CsNiPd14BS2 (space group P1) was studied in r2SCAN, where its shear modulus G equals 26 GPa and its tensile modulus equals 70 GPa. Within PBEsol, Ir2CuGe (space group Fm-3m) is found to have a shear modulus G of 84 GPa and a tensile modulus of 227 GPa. Within r2SCAN, Sc16Al5N12 (space group Pmma) is found to have a shear modulus G of 111 GPa and a tensile modulus of 267 GPa. Sc5O2 (space group C2/c) was studied in r2SCAN, where its shear modulus G equals 64 GPa and its tensile modulus equals 160 GPa. Within r2SCAN, La3Ga3Al2HfO14 (space group P321) is found to have a shear modulus G of 52 GPa and a tensile modulus of 137 GPa. Within r2SCAN, GdMg11FeSi11O36 (space group P1) is found to have a shear modulus G of 52 GPa and a tensile modulus of 131 GPa. Within r2SCAN, Ti2BiAs (space group P6_3/mmc) is found to have a shear modulus G of 62 GPa and a tensile modulus of 154 GPa. Within r2SCAN+U, Cu2Ti5O11 (space group P-1) is found to have a shear modulus G of 36 GPa and a tensile modulus of 97 GPa. GaTi15O32 (space group Pm) was studied in r2SCAN+U, where its shear modulus G equals 60 GPa and its tensile modulus equals 164 GPa. wurtzite ZnSe was studied in r2SCAN+rVV10, where its shear modulus G equals 29 GPa and its tensile modulus equals 77 GPa. When ZnSe (F-43m) is measured, the shear modulus is 28.9 GPa (polycrystal, ultrasonic pulse-echo overlap) and the Young's modulus is 66 GPa (single crystal). Within r2SCAN, WFeAl2Si2 (space group F222) is found to have a shear modulus G of 120 GPa and a tensile modulus of 298 GPa. KGaSiTe4 (space group P4/nbm) was studied in r2SCAN+rVV10, where its shear modulus G equals 11 GPa and its tensile modulus equals 26 GPa. Within r2SCAN, CsIO3 (space group R3m) is found to have a shear modulus G of 14 GPa and a tensile modulus of 36 GPa. Within r2SCAN, Ti11Ta7Sn9C12 (space group P31m) is found to have a shear modulus G of 100 GPa and a tensile modulus of 249 GPa. Within r2SCAN, AlAs (space group Pbam) is found to have a shear modulus G of 38 GPa and a tensile modulus of 98 GPa. When AlAs (F-43m) is measured, the shear modulus is 44 GPa and the Young's modulus is 116 GPa. Within r2SCAN, BaSm2PdO5 (space group P4/mbm) is found to have a shear modulus G of 65 GPa and a tensile modulus of 169 GPa. Within r2SCAN, Sc33GeN31 (space group P4mm) is found to have a shear modulus G of 149 GPa and a tensile modulus of 358 GPa. Zr3Te8O22 (space group P-1) was studied in r2SCAN, where its shear modulus G equals 22 GPa and its tensile modulus equals 52 GPa. Ga3Sn4Sb3O20 (space group Cmm2) was studied in LDA, where its shear modulus G equals 100 GPa and its tensile modulus equals 259 GPa. TaN (space group P-6m2) was studied in r2SCAN, where its shear modulus G equals 230 GPa and its tensile modulus equals 566 GPa. When TaN (hcp) is measured, the Young's modulus is 575.6 GPa. Within r2SCAN+rVV10, Mg2Ge3As2Te (space group P-4m2) is found to have a shear modulus G of 22 GPa and a tensile modulus of 59 GPa. KNbW6S14 (space group P-6) was studied in r2SCAN+rVV10, where its shear modulus G equals 24 GPa and its tensile modulus equals 59 GPa. Within r2SCAN, Li5AlF8 (space group P4_332) is found to have a shear modulus G of 31 GPa and a tensile modulus of 81 GPa. Within r2SCAN, CsPd15BS2 (space group P1) is found to have a shear modulus G of 26 GPa and a tensile modulus of 69 GPa. Within r2SCAN, Na2PdPtCuAg (space group Cm) is found to have a shear modulus G of 39 GPa and a tensile modulus of 101 GPa. GdHf7O15F (space group P1) was studied in r2SCAN, where its shear modulus G equals 87 GPa and its tensile modulus equals 227 GPa. Within r2SCAN+rVV10, In2TiO5 (space group Pnma) is found to have a shear modulus G of 64 GPa and a tensile modulus of 169 GPa. NaB4C2N3 (space group C2/c) was studied in r2SCAN, where its shear modulus G equals 71 GPa and its tensile modulus equals 173 GPa. Within r2SCAN+rVV10, Bi2CoIrSe2 (space group P2_12_12_1) is found to have a shear modulus G of 70 GPa and a tensile modulus of 174 GPa. Within r2SCAN, Sc3Hf6Ti3AsTe23 (space group P31m) is found to have a shear modulus G of 14 GPa and a tensile modulus of 35 GPa. Within r2SCAN+rVV10, Hg(HF)(OH)F (space group P2_1) is found to have a shear modulus G of 9 GPa and a tensile modulus of 26 GPa. Ca5Ge2Te2 (space group Cmce) was studied in r2SCAN, where its shear modulus G equals 31 GPa and its tensile modulus equals 76 GPa.